DFT results

Crystal  Symmetry  Case  Method  Remark  Result  measured
1T-niobium ditelluride  -  uniaxial strain ∥ [11-20]: +1.5%  r2SCAN+D3(BJ)  without LO-TO splitting  highest zone-center phonon 262 cm-1  unstrained NbTe2 (monoclinic distorted 1T, C2/m): highest zone-centre phonon 254.1 cm⁻¹ (Raman spectroscopy)
TaTiAu8  Cmmm  -  DFT-PBEsol  without LO-TO splitting  highest zone-center phonon 249 cm-1  -
bismuth selenochloride  P2_1/m  -  DFT (LDA)  -  formation energy -0.78 eV/atom  -
Sb2Se2Te  R3m  uniaxial strain ∥ [0001]: -0.5%  r2SCAN+D3(BJ)  -  volume 28.7 Å³/atom  unstrained Sb2Se2Te (R3m): volume 28.79 Å³/atom (diffraction)